PET-OMat-S (machine-learned potential) run on RuPd2Bi3 (space group R-3c, No. 167) finished: formation energy = -0.1 eV per atom
DFT-PBEsol run on Pb2SSe (space group R-3m, No. 166) finished: formation energy = -0.5 eV per atom
PET-MAD-S 1.6 (machine-learned potential) run on In2GaAlS6 (space group Cm, No. 8) finished: formation energy = -0.9 eV per atom
SevenNet-0 (machine-learned potential) run on TiSiO4 (space group P2/c, No. 13) finished: formation energy = -2.8 eV per atom
DFT-PBE run on AgBiS2 (space group R-3m, No. 166) (remark: doubtful: it includes the strain energy of another functional's geometry) finished: formation energy = -0.2 eV per atom; vs observed: AgBiS2 (phase not stated): formation enthalpy = -118.6 kJ/mol, or -0.3073 eV/atom (298 K, EMF)
DFT (r2SCAN) run on HfSiO4 (space group P2_1, No. 4) (remark: doubtful: it includes the strain energy of another functional's geometry) finished: formation energy = -3.2 eV per atom; vs observed: HfSiO4 (I41/amd): formation enthalpy = -2050 kJ/mol (powder, 298 K, drop solution calorimetry)
DFT (LDA) run on LiAsSe2 (space group C2/m, No. 12) (remark: doubtful: it includes the strain energy of another functional's geometry) finished: formation energy = -0.6 eV per atom
PET-OMat-S (machine-learned potential) run on α-MoSi2 finished: formation energy = -0.5 eV per atom; vs observed: formation enthalpy = -131.9 kJ/mol (tetragonal)
MACE-MPA-0 (machine-learned potential) run on Sc3Hf2ZrFeTe2 (space group Amm2) finished: formation energy = -0.6 eV per atom
DFT (r2SCAN) run on Ti3Co3GeSi2 (space group P-6) (remark: doubtful: it includes the strain energy of another functional's geometry) finished: formation energy = -0.7 eV per atom
PET-OMat-S (machine-learned potential) run on MgCr2Se4 (space group Fd-3m, No. 227) finished: formation energy = -0.7 eV per atom
DFT-PBE run on Cd3SSeTe (space group Cm, No. 8) finished: formation energy = -0.6 eV per atom